Calculated properties

Task: estimate the r2SCAN result for K2PBr5 (I4mm).
Answer: ΔHf -1.26 eV atom⁻¹

Task: estimate the PBEsol result for orthorhombic Cd3PbSe3Te (Pmm2, #25) (-1.5% equibiaxial strain in (010)).
Answer: lowest zone-center optical phonon frequency (negative if imaginary) 18.96 cm-1, average high-frequency dielectric constant 7.882 and long-wavelength index of refraction (isotropic average) 2.807

Q: What does PBEsol give for tetragonal Pt7Co (I4/mmm, #139)?
A: The isotropic aggregate VS is 2.140 km s⁻¹ and the elastic Debye temperature θD is 293.3 K.

Task: estimate the Stillinger-Weber (force field) result for rhombohedral Zn3Hg2Se4Te (R3m, #160).
Answer: average volume per atom 25.9 Å³/atom

Task: estimate the HSE06 result for tetragonal Cd2GeSe4 (I-42m, #121) (+2.4% equibiaxial strain in (001)).
Answer: computed band gap 2.24 eV

Task: estimate the r2SCAN result for NaCl-type cesium fluoride.
Answer: average volume per atom 27.2 Å³/atom
Experimentally, it has a volume of 27.11 Å³/atom (diffraction).

Task: estimate the LDA result for YLuGe2O7 (C2) (remark: doubtful: it includes the strain energy of another functional's geometry).
Answer: mixing enthalpy with respect to C2/m Lu2Ge2O7 and C2/m Y2Ge2O7 -3.398 meV per atom

Q: What does PET-OMat-S (machine-learned potential) give for NiPtAg2O4 (P2/m) (-1.5% uniaxial strain along [010]) (remark: without LO-TO splitting)?
A: The maximum zone-center phonon frequency (no LO-TO splitting) is 610 cm-1.

Q: What does LDA give for SnSi3 (Pmn21)?
A: The computed minimum direct band gap is 0.265 eV.

Q: What does HSE06 give for triclinic AlInAu2S2Se2 (P1, #1)?
A: The mass density is 6.276 g cm⁻³, the mean NN distance is 2.361 Å, the unit-cell parameter a is 6.018 Å, the b-axis length is 6.177 Å, the unit-cell edge length c is 6.861 Å and the average nearest-neighbor distance at the 4-coordinate Au site is 2.707 Å.

Q: What does PBEsol give for tetragonal Sn2AuInCu2 (P-4m2, #115)?
A: The incompressibility is 87 GPa.

Q: What does PBEsol give for Cs3RbK2Au3Cl3 (Cm) (remark: doubtful)?
A: The hole effective mass (harmonic mean over directions) is 3.409 mₑ.

Q: What does r2SCAN give for rhombohedral Zn6CdS7 (R3m, #160) (remark: without LO-TO splitting)?
A: The maximum zone-center phonon frequency (no LO-TO splitting) is 348 cm-1.

Q: What does PBE0 give for cubic Ag4Br3I (Pm-3m, #221)?
A: The max. Γ phonon freq. (computed cell) is 115.1 cm-1.

Task: estimate the PET-MAD-S 1.6 (machine-learned potential) result for delta-SnAu (P6_3/mmc, #194) (+0.5% [0001] uniaxial strain).
Answer: average volume per atom 23.0 Å³/atom
Experiment gives unstrained SnAu (P63/mmc) a volume of 22.35 Å³/atom (diffraction).

Q: What does PBEsol give for hexagonal Ag3Au (P6_3/mmc, #194)?
A: The average volume per atom is 16.8 Å³/atom.